ordered HgS₀.₄Se₀.₆ (R3m, No. 160)
functional: BLYP+D3
formation energy: -0.38 eV atom⁻¹

Cd₃GeI₈ (R3̄m, No. 166), +1% isotropic strain within the (0001) plane
functional: LDA
cell volume per atom: 34.1 Å^3/atom

Ta₂V₃ (Fmmm, No. 69)
functional: r2SCAN+SOC
cell volume per atom: 15.3 Å^3/atom

K₃O₆RbSSe (P3m1, No. 156)
functional: r2SCAN+D3(BJ)
ε_∞ (isotropic average): 2.494
mean long-wavelength refractive index: 1.579
double refraction (n_e − n_o): -0.045

PtRh (P6̄m2, No. 187)
functional: PBEsol+DMFT
largest local d moment surviving at long times in the paramagnet: 0.264 μ_B
highest instantaneous on-site magnetic moment of the d electrons: 1.323 μ_B
effective mass enhancement: 1.202

CoFeSnV (F4̄3m, No. 216)
functional: PBEsol
mass per unit volume: 9.101 g/cc
mean nearest-neighbour distance: 2.564 angstrom
a: 5.921 angstrom
average Sn-site bond length (8 nearest neighbors): 2.564 angstrom

InSe₂V (P6̄m2, No. 187), +0.75% [0001]/[11̄00] shear strain
functional: r2SCAN
remark: without LO-TO splitting
maximum zone-center phonon frequency (no LO-TO splitting): 378 cm-1

Ba₄SiSnTe₈ (Pm, No. 6)
functional: r2SCAN
remark: doubtful
ε_∞ (isotropic average): 6.497
mean long-wavelength refractive index: 2.549

ordered PbS₀.₈Te₀.₂ (R3̄m, No. 166)
functional: HSE06
computed min. direct gap: 0.899 eV

AuGaS2 (I-42d)
functional: PBEsol
formation energy: -0.38 eV atom⁻¹

K5AuI4 (C2/m)
functional: PET-OMAD-S (machine-learned potential)
formation energy: -1.27 eV atom⁻¹

Mg₂O₃Zn (P4/nmm, No. 129)
functional: M06-SX
computed bandgap energy: 4.59 eV

AgCsMgTe₂ (I4̄m2, No. 119), +1.5% axial strain in the [100] direction
functional: PET-OMat-S (machine-learned potential)
E(ε) − E(0): 0.921 meV atom⁻¹
σ_uniaxial (tensile > 0): 0.574 GPa

ordered Ga₀.₂₅Al₀.₇₅As (Cm, No. 8)
functional: r2SCAN
aggregate shear-wave velocity V_S: 3.292 km/s
Debye temperature from elastic constants: 383.6 K

AsBe₂CaP (I4mm, No. 107)
functional: r2SCAN
remark: without LO-TO splitting
maximum zone-center phonon frequency (no LO-TO splitting): 564 cm-1

tetragonal copper nitroprusside (C₅CuFeN₆O), -2.4% isotropic strain within the (001) plane
functional: PBEsol
lowest q = 0 optical phonon frequency ν_opt (minus sign if imaginary): -70.97 cm-1

AgMgZn₂ (Cmmm, No. 65)
functional: MACE-MPA-0 (machine-learned potential)
remark: without LO-TO splitting
maximum zone-center phonon frequency (no LO-TO splitting): 236 cm-1

Rb4HCl2Br (P2/m), +1% uniaxial strain along [100]
functional: PBEsol+D3(BJ)
lowest q = 0 optical phonon frequency ν_opt (minus sign if imaginary): 34.19 cm-1

orthorhombic lead bromide, pressure: 4 GPa
functional: HSE06
computed min. direct gap: 4.154 eV
observed: PbBr2 (Pnma) at ambient pressure: optical gap = 3.93 eV (8 K, two-photon excitation spectroscopy)

AuCo₂MnN (P4/mmm, No. 123)
functional: r2SCAN
magnetic moment: 1.38 Bohr magnetons per atom

CdSnTe₂ (P3m1, No. 156), with the lattice vectors of SnZnTe₂
functional: r2SCAN+rVV10
computed bandgap energy: 0.00 eV

Sc2Te2Se (Cc)
functional: PET-OMAD-S (machine-learned potential)
G_VRH: 24.84 GPa
aggregate Young's modulus Y (VRH): 64.72 GPa
largest normal-mode wavenumber at the simulation cell's Brillouin-zone center: 276.0 cm-1
mixing enthalpy with respect to R3̄c Sc₂Se₃ and R3̄c Sc₂Te₃: 19.37 meV atom⁻¹
Poisson's ratio (Hill): 0.303
longitudinal acoustic velocity (polycrystalline average): 4.127 km/s

magnesium acetylide (P4₂/mnm, No. 136)
functional: LC-ωPBE
computed bandgap energy: 8.93 eV

Ga₂InP₃ (I4̄m2, No. 119), pressure: 8 GPa
functional: r2SCAN
remark: without LO-TO splitting
maximum zone-center phonon frequency (no LO-TO splitting): 400 cm-1

MgHgS2 (R-3m)
functional: r2SCAN
hole effective mass (harmonic mean over directions): 1.055 mₑ

O₂SrTeZr (P4mm, No. 99)
functional: PBEsol
cell volume per atom: 20.9 Å^3/atom

PtSrZn (P4/nmm, No. 129)
functional: PBEsol
bulk elastic modulus: 62 GPa

Cl₃Cs (R3̄m, No. 166)
functional: HISS
remark: doubtful
hole effective mass (harmonic mean over directions): 2.290 mₑ

Cd₃Hg₃Se₂Te₄ (Cm, No. 8), +2.4% axial strain in the [010] direction
functional: PET-MAD-S 1.6 (machine-learned potential)
lowest q = 0 optical phonon frequency ν_opt (minus sign if imaginary): 21.11 cm-1

ordered Hg₀.₂₅Zn₀.₇₅Te (P3m1, No. 156)
functional: LDA
cell volume per atom: 28.9 Å^3/atom

CoW (Pmma, No. 51), +0.75% isotropic strain within the (001) plane
functional: PET-MAD-S 1.6 (machine-learned potential)
lowest q = 0 optical phonon frequency ν_opt (minus sign if imaginary): 44.25 cm-1

As₄Be₂SiSn (I4̄, No. 82)
functional: r2SCAN
computed bandgap energy: 0.95 eV